Within RS-DDH, LaScO₃ (lanthanum scandate) in P2₁/m is found to have a calculated band gap of 6.1 eV. In experiments on LaScO3 (Pnma), the band gap is 6.0 eV (onset of optical conductivity).

Ruddlesden-Popper Ba₂ZrO₄ was studied in RS-DDH, where its calculated band gap equals 5.3 eV.

Al₂NP in R3m (-3.6% (0001) biaxial strain, out-of-plane dimension fixed) was studied in r2SCAN+rVV10, where its calculated band gap equals 0.0 eV.

Within LDA (VWN), rhombohedral selenium in R-3 (at 6 GPa) is found to have a calculated band gap of 0.8 eV. As measured, Se (rhombohedral (Se6 rings), R-3) at ambient pressure has a band gap of 1.9 eV.

Within PBE0-1/3, CdZnSn2As4 in I-4 (at 4.5 GPa) is found to have a calculated band gap of 1.9 eV.

Within MN12-SX, Sc₂GeSe₄ in R-3m is found to have a calculated band gap of 0.0 eV.

Within HSE06, ZrTi2Pt3Si3 in P3m1 is found to have a calculated band gap of 1.8 eV.

Within PBEsol, Sn₄STe₃ in R-3m (+2% uniaxial deformation along [11-20]) is found to have a calculated band gap of 0.0 eV.

hcp titanium was studied in MS1, where its calculated band gap equals 0.0 eV. Experimentally, it has a band gap of 0 eV (a metal, no gap).

MoSeTe in R3m was studied in HSE06, where its calculated band gap equals 1.1 eV.

Within HSE06, Cd₂HgZnSe₃S in Pmm2 (+2.4% (001) biaxial strain, out-of-plane dimension fixed) is found to have a calculated band gap of 1.1 eV.

Within SOGGA, BSi2As in I-42d (+0.75% biaxial strain in the (001) plane) is found to have a calculated band gap of 0.0 eV.

Within r2SCANh, SeO₂ (selenium dioxide) in Ama2 is found to have a calculated band gap of 4.7 eV.

Within PBEsol, Ca₂HfZrSbP₃ in Pm is found to have a calculated band gap of 0.0 eV.

cobalt platinum fluoride (CoPtF₆) in R-3 was studied in PBEsol+U, where its calculated band gap equals 2.1 eV.

ScAgSSe in Cm (-1% biaxial strain parallel to (010)) was studied in WC, where its calculated band gap equals 0.7 eV.

Within HSE06, rock-salt lead selenide in Fm-3m (at 6 GPa) is found to have a calculated band gap of 0.4 eV. In experiments on PbSe (Fm-3m) at ambient pressure, the band gap is 0.27 eV (approximate).

francium palladium hydride (FrPdH₂) in Cmcm was studied in r2SCAN-L, where its calculated band gap equals 0.0 eV.

Al4PAsSb2 in R3m was studied in HSE06, where its calculated band gap equals 1.2 eV.

barium nickel arsenide (BaNi₂As₂) in I4/mmm (same cell size and shape as BaRu₂As₂) was studied in HSE06, where its calculated band gap equals 0.0 eV. In the lab, unstrained BaNi2As2 (I4/mmm) shows a band gap of 0 eV (metallic, no gap).

Within HSE12s, the V-Rh-Pt compound V₃Rh₂Pt in P4/mmm is found to have a calculated band gap of 0.0 eV.

Within HSE06, the Ca-Ni-Zn-Al compound CaNiZnAl₂ in I4mm is found to have a calculated band gap of 0.0 eV.

GaAl₅SbAs₅ in P3m1 (-3% biaxial strain parallel to (0001)) was studied in r2SCAN, where its calculated band gap equals 0.5 eV.

InGa₃NP₂As in Pmm2 was studied in HSE03, where its calculated band gap equals 0.4 eV.